Calculated properties

## Si: silicon with 3 Si removed, in charge state −1, structure 37e1cb
Our DFT code (PBEsol) results
energy relative to the starting structure: 0.00 eV

## orthorhombic Ag3AsS4 [Pmn2_1]
HSE06 hybrid DFT results
theoretical minimum direct band gap: 1.57 eV

## tetragonal Co2P2Tl [I4/mmm]
r2SCAN meta-GGA results
total magnetic moment per atom: 0.00 μB/atom

## C54 Ge2Ti, (001) facet
r2SCAN meta-GGA results
surface energy γ: 1.65 J m⁻²

## trigonal AgNiSb2 [P-3m1]
r2SCAN meta-GGA results
total magnetic moment per atom: 0.00 μB/atom

## body-centered cubic Nb
DFT (PBE) results
total magnetic moment per atom: 0.00 μB/atom

## trigonal Ni2P2Zr [P-3m1]
r2SCAN meta-GGA results
remark: the magnetic order is undecided
total magnetic moment per atom: 0.06 μB/atom

## BiICl2 [C2/m]
vdW-DF3-opt2 results
average volume per atom: 34.8 A^3/atom

## tetragonal BiN2Th2 [I4/mmm]
r2SCAN meta-GGA results
ρ_calc: 9.94 g/cm^3
cohesive energy: 6.47 eV/atom
total density of states (TDOS) at EF: 0.16 per eV per atom
measured: density 10.3 g/cm³ (U2N2Sb type, body-centered tetragonal, X-ray density)

## CsIrSn [P4/nmm]
DFT (PBE) results
formation energy per atom: -0.09 eV/atom

## NaLaSiSe4 [Ama2], interstitial H
the study of a defect (r2SCAN+rVV10, against HSE06's band edges) results
defect formation enthalpy at mid-gap EF under the growth conditions most favourable to the defect: 1.79 eV
ΔE_form(H_i, q = +1) at the VBM: 0.40 eV

## trigonal C4MoReW2 [P3m1]
r2SCAN meta-GGA results
average volume per atom: 10.3 A^3/atom

## spinel Y2CdSe4 [Fd-3m], interstitial H
r2SCAN+rVV10, against HSE06's band edges results
defect donor level below the conduction band edge: 0.20 eV
interstitial hydrogen acceptor energy EA − EV: 1.28 eV
min(ET − EV, EC − ET) for the deepest defect level: 0.20 eV

## inverse perovskite Ba3PbO [Pm-3m], (110) surface
DFT (PBE) results
work function φ: 1.74 eV

## CdGeO3 ilmenite
r2SCAN meta-GGA results
average volume per atom: 11.3 A^3/atom
measured: CdGeO3 (C2/c): volume 12.98 Å³/atom (diffraction)

## 20 µm of 3C-BN, doped to 4e15 cm⁻³
VASP (mBJ) results
voltage at breakdown: 7080 V
field at which the electron impact ionization coefficient reaches 10⁴ cm⁻¹: 7.57 MV/cm
hole impact ionization threshold energy: 7.50 eV

## rhombohedral Cl2Zr [R-3m]
DD-r2SCANH with spin-orbit coupling results
theoretical energy gap: 1.49 eV

## tetragonal CuGe2Zr [P4/nmm]
r2SCAN meta-GGA results
ρ_calc: 7.55 g/cm^3
cohesive energy: 4.84 eV/atom
total density of states (TDOS) at EF: 0.402 per eV per atom

## cubic CdCu2Zr [Fm-3m]
DFT (PBE) results
total magnetic moment per atom: 0.00 μB/atom

## Sc6TeO12 [R-3], interstitial H
r2SCAN, against HSE06's band edges results
depth of the hydrogen interstitial donor level below the conduction band edge: 1.54 eV
acceptor charge transition level referenced to the VBM: 3.87 eV
min(ET − EV, EC − ET) for the deepest defect level: 1.54 eV

## (Zn, Te)-codoped GaAs (10^20.65 and 10^20.05 cm⁻³, respectively) grown at 1000 °C with anion share 0.7 under a hydrogen partial pressure of 10^−1.5 bar and post-annealed at 425 °C
Our DFT code (r2SCAN) results
log10 hole carrier concentration (cm-3): 20.52
compensating charge density (log10 of the value in cm⁻³): 19.38
common logarithm of the solubility per cubic centimeter: 14.81
supersaturation (μ − μ_sat): -0.108 eV

## trigonal BiCdO6Sb [P312]
r2SCAN+rVV10 results
average volume per atom: 13.3 A^3/atom

## zinc-doped GaSe with a dopant concentration of 10^17.5 cm⁻³, grown at 900 °C and anion share 1
VASP (PBEsol with hybrid band edges) results
log10 hole carrier concentration (cm-3): 15.40
common logarithm of the solubility per cubic centimeter: 18.09
supersaturation (μ − μ_sat): -0.244 eV

## a hole in MgO at strains of +1% and −1%
HSE with exact exchange tuned to Koopmans' condition for each design results
energy gain upon self-trapping: 0.349 eV
migration barrier: 0.111 eV
energy retained after loss of the hole: 0.000 eV

## delafossite AgAlO2 [R-3m]
DD-r2SCANH with spin-orbit coupling results
DD-r2SCANH minimum direct gap minus fundamental gap: 1.37 eV

## KIrPtSb2 [I-4m2]
r2SCAN+rVV10 results
average volume per atom: 24.8 A^3/atom

## rhombohedral F6IK [R-3]
r2SCAN, averaged at 300 K results
average hole effective mass: 6.76 m_0

## rhombohedral Ba2Cu13Sc2 [R3m]
r2SCAN meta-GGA results
ρ_calc: 5.85 g/cm^3
energy relative to competing phases: 44 meV atom⁻¹
cohesive energy: 3.78 eV/atom
total density of states (TDOS) at EF: 0.64 per eV per atom

## CH3|Ge2Si1|H with 8×10¹² holes per cm²
VASP (PBE, rigid bands) results
Stark contribution to the band-gap shift: 54 meV

## orthorhombic F5TeTl [Pbcm]
r2SCAN meta-GGA results
formation energy per atom: -2.22 eV/atom

## tetragonal BeGa2Se4 [I-4]
r2SCAN meta-GGA results
total magnetic moment per atom: 0.00 μB/atom

## tetragonal Cl6HoNaRb2 [I4/m]
r2SCAN+rVV10 results
position of the hole polaron level relative to the valence band edge: 3.08 eV
EST (hole): 1.10 eV